When Ba3Bi2O8 [R-3m, rhombohedral] is calculated with DFT (PBEsol), the bulk modulus K is 66 GPa.
We ran DFT (r2SCAN) on BeAl2C2 [R3m, rhombohedral] and found that its G-modulus is 130 GPa and its modulus of elasticity is 313 GPa.
When an InClF2(0 1 0) slab [Imma, orthorhombic] is calculated with band alignment in G0W0 (on r2SCAN's bands) (remark: about 0.5 eV more on a face of like energy), the IP (G0W0) is 10.41 eV and the G0W0 electron affinity of the most stable surface is 5.68 eV.
We ran r2SCAN+rVV10 on Ga7As3O18 [P2/m, monoclinic] and found that its G-modulus is 89 GPa and its modulus of elasticity is 229 GPa.
When a K3PtO4(1 0 1) slab [P4/mmm, tetragonal] is calculated with DFT (r2SCAN), the γ_surf is 0.16 J m-2.
When Ti8VB18 [P6/mmm, hexagonal] is calculated with DFT (PBEsol), the cell volume per atom is 8.3 Å3/atom.
We ran DFT (r2SCAN) on Sc3Hf3Hg2PbB8N [P3m1] (no spin) and found that its ΔE_f is -0.92 eV atom⁻¹.
We ran hybrid DFT (HSE06) on NiAs-type MgS [P6_3/mmc, hexagonal] and found that its calculated electronic band gap is 4.47 eV.
We ran hybrid DFT (HSE06) on NaLa2FeO6 [P2_1/c, monoclinic] and found that its calculated electronic band gap is 2.80 eV.
We ran r2SCAN+U on BaCu2O4 [Fmmm, orthorhombic] and found that its ΔE_f is -1.42 eV atom⁻¹.
When Mg6V11TcO36 [Cm, monoclinic] is calculated with DFT (r2SCAN), the ΔE_f is -2.58 eV atom⁻¹.
When ordered Mg12InTe6.5Se6.5 [R3, rhombohedral] is calculated with HSEsol, the net magnetization is 0.00 Bohr magnetons per atom.
When Na2La2AlNb2O10 [I4/mmm, tetragonal] is calculated with DFT (r2SCAN), the cell volume per atom is 12.7 Å3/atom.
When Zr30Ag5In12Ga [I422] is calculated with DFT (PBEsol), the D_calc is 7.68 g/cc, the formation energy with respect to competing phases is 76 meV/atom and the DOS(E_F) is 1.34 per eV per atom.
When MgZn2N2 [P-3m1, trigonal] is calculated with hybrid DFT (HSE06), the cell volume per atom is 10.9 Å3/atom.
We ran DFT (r2SCAN) on Y4Zr3N8 [P4_132, cubic] and found that its bulk modulus K is 175 GPa.
When BaTi9C6O6 [C2/m] is calculated with DFT (r2SCAN), the net magnetization is 0.00 Bohr magnetons per atom.
We ran DFT (r2SCAN) on an antiperovskite La3InN(1 1 0) slab [Pm-3m, cubic] and found that its electron work function is 2.22 eV.
When Y2Pt4GaPb [P-3m1, trigonal] is calculated with DFT (PBEsol), the bulk modulus K is 136 GPa.
When Zn2InSbTe2 [Imm2] is calculated with hybrid DFT (HSE06), the calculated electronic band gap is 1.48 eV.
We ran DFT (r2SCAN) on NaNiP2 [C2/c, monoclinic] and found that its ΔE_f is -0.41 eV atom⁻¹.
When Li4FeCoN2 [P-3m1, trigonal] is calculated with DFT (r2SCAN), the bulk modulus K is 74 GPa.
We ran DFT (r2SCAN) on an inverse perovskite Ca3SnO(1 0 0) slab and found that its electron work function is 1.80 eV.
When Sc3HfZrCN4 [R3m, rhombohedral] is calculated with DFT (r2SCAN), the bulk modulus K is 229 GPa.
When MgBe2Te3 [Cmc2_1, orthorhombic] is calculated with r2SCAN+rVV10, the net magnetization is 0.00 Bohr magnetons per atom.
We ran DFT (r2SCAN) on a Li3CuGa4Si8O24(1 1 1) slab [C2, monoclinic] (remark: perhaps lowered by a distortion) and found that its γ_surf is 1.48 J m-2.
When the (10-11) surface of K2PtAu3 [R-3m] is calculated with RPBE, the RPBE E_ads(O2, molecular) is -0.70 eV.
We ran HSE06+D3 on α-MoO3 [Pnma] and found that its calculated electronic band gap is 3.44 eV. Experimentally, MoO3 (Pnma) has a band gap of 3.03 eV (orthorhombic, powder, UV-vis diffuse reflectance).
We ran hybrid DFT (HSE06) on La5BiTi6Sb6O36 [C2, monoclinic] and found that its ΔE_f is -2.58 eV atom⁻¹.
When CsCl-type ThTe is calculated with r2SCAN+rVV10, the G-modulus is 57 GPa and the modulus of elasticity is 142 GPa.
We ran RPBE on a Cd2Cr3IrS8(1 0 0) slab [P4_332, cubic] and found that its CO adsorption energy using the revised PBE functional of Hammer, Hansen and Nørskov is -1.75 eV.
When a RuNb38O39(0 0 1) slab [Pmmm, orthorhombic] is calculated with RPBE, the DFT-RPBE adsorption energy E_ads of N is -0.97 eV.